First-principles data

Q: What does PBEsol give for Pt2GeSi (Pmn21) (at 5 GPa)?
A: The unit cell dimension a is 3.607 Å, the lattice constant b is 5.655 Å, the cell parameter along the c axis is 5.944 Å, the D_calc is 13.44 g/cc, the average nearest-neighbor distance is 2.451 Å and the minimum distance from Si to its nearest neighbors is 2.416 Å.

Q: What does PBE give for ordered Sn0.25Ge0.75O2 (Pmmm, orthorhombic) (-1.5% isotropic strain within the (001) plane)?
A: The unit cell dimension a is 2.950 Å, the lattice constant b is 6.363 Å, the cell parameter along the c axis is 6.535 Å, the D_calc is 6.289 g/cc, the average nearest-neighbor distance is 1.905 Å and the minimum distance from Ge to its nearest neighbors is 1.848 Å.

Task: estimate the PBE result for yttrium orthoaluminate (I4/mcm, tetragonal).
Answer: unit cell dimension a 5.254 Å, cell parameter along the c axis 7.480 Å, D_calc 5.271 g/cc, average nearest-neighbor distance 1.980 Å and smallest separation between any aluminum atom and another atom 1.870 Å
In the lab, YAlO3 (orthorhombic perovskite, Pnma) shows a density of 5.35 g/cm³.

Q: What does PBE+U give for Rb2Ni2Ta4O13 (C2/m)?
A: The unit cell dimension a is 16.25 Å, the lattice constant b is 3.956 Å, the cell parameter along the c axis is 9.548 Å and the angle β between the conventional lattice vectors a and c is 100.2 deg.

Q: What does r2SCAN give for SnCdSe2 (P4/mmm)?
A: The unit cell dimension a is 4.137 Å, the cell parameter along the c axis is 5.839 Å, the D_calc is 6.464 g/cc, the average nearest-neighbor distance is 2.920 Å, the minimum distance from Se to its nearest neighbors is 2.920 Å and the d_max from Se to its first coordination shell is 2.925 Å.

Q: What does PBE give for Ca2Co3P4 (I4/mmm, tetragonal)?
A: The unit cell dimension a is 3.802 Å and the cell parameter along the c axis is 38.49 Å.

Q: What does PBE+U give for Sr2CoMnO5 (Ima2)?
A: The unit cell dimension a is 16.07 Å, the lattice constant b is 5.610 Å and the cell parameter along the c axis is 5.492 Å.

Q: What does PBEsol give for TaNbN2 (P4/mmm)?
A: The unit cell dimension a is 3.092 Å, the cell parameter along the c axis is 4.378 Å, the D_calc is 11.97 g/cc and the average nearest-neighbor distance is 2.186 Å.

Task: estimate the r2SCAN result for IrNi3Si4 (Pm, monoclinic).
Answer: unit cell dimension a 5.194 Å, lattice constant b 3.357 Å, cell parameter along the c axis 5.784 Å, D_calc 7.915 g/cc, average nearest-neighbor distance 2.304 Å and angle β between the conventional lattice vectors a and c 90.02 deg

Task: estimate the PBEsol result for ZrTi2 (P6/mmm, hexagonal) (+0.5% isotropic strain within the (0001) plane).
Answer: unit cell dimension a 4.677 Å, cell parameter along the c axis 2.962 Å, D_calc 5.532 g/cc, average nearest-neighbor distance 2.788 Å, minimum distance from Ti to its nearest neighbors 2.700 Å and d_max from Ti to its first coordination shell 3.080 Å

Task: estimate the PBE result for Ho11Mn4Pb9 (Cmmm, orthorhombic).
Answer: unit cell dimension a 14.09 Å, lattice constant b 21.11 Å and cell parameter along the c axis 4.136 Å

Q: What does PBE give for tantala (C2/m, monoclinic) (-1% isotropic strain within the (100) plane)?
A: The unit cell dimension a is 8.698 Å, the lattice constant b is 6.668 Å, the cell parameter along the c axis is 5.889 Å, the D_calc is 5.733 g/cc, the average nearest-neighbor distance is 1.885 Å and the minimum distance from O to its nearest neighbors is 1.864 Å.
As measured, unstrained Ta2O5 (phase not stated) has a density of 8.2 g/cm³ (printed as specific gravity).

Q: What does PBEsol give for Ni6GaAl (P4/mmm) (-3% biaxial strain in the (001) plane)?
A: The unit cell dimension a is 3.417 Å, the cell parameter along the c axis is 7.315 Å, the D_calc is 8.725 g/cc, the average nearest-neighbor distance is 2.416 Å, the minimum distance from Ga to its nearest neighbors is 2.416 Å and the d_max from Ga to its first coordination shell is 2.509 Å.

Q: What does PBEsol give for titania(B) (under uniaxial strain of -1.5% in the [010] direction)?
A: The unit cell dimension a is 12.26 Å, the lattice constant b is 3.678 Å, the cell parameter along the c axis is 6.563 Å, the D_calc is 3.753 g/cc, the average nearest-neighbor distance is 1.846 Å and the minimum distance from Ti to its nearest neighbors is 1.767 Å.
In experiments on TiO2 (C2/m), a = 12.197, b = 3.754, c = 6.535 Å (on the paper's own axes). In experiments on unstrained TiO2 (TiO2(B), monoclinic, C2/m), the density is 3.73 g/cm³.

Task: estimate the PBE result for Ba3Al3SiGe2 (R32, rhombohedral) (+3% isotropic strain within the (0001) plane).
Answer: unit cell dimension a 7.795 Å, cell parameter along the c axis 15.25 Å, D_calc 4.136 g/cc, average nearest-neighbor distance 2.927 Å, minimum distance from Si to its nearest neighbors 2.561 Å and d_max from Si to its first coordination shell 2.561 Å

Q: What does PBE give for ordered Ge1.5Si1.5N4 (R-3m, rhombohedral) (+0.5% isotropic strain within the (0001) plane)?
A: The unit cell dimension a is 5.719 Å, the cell parameter along the c axis is 14.00 Å, the D_calc is 5.202 g/cc, the average nearest-neighbor distance is 1.913 Å, the minimum distance from Ge to its nearest neighbors is 1.902 Å and the d_max from Ge to its first coordination shell is 1.985 Å.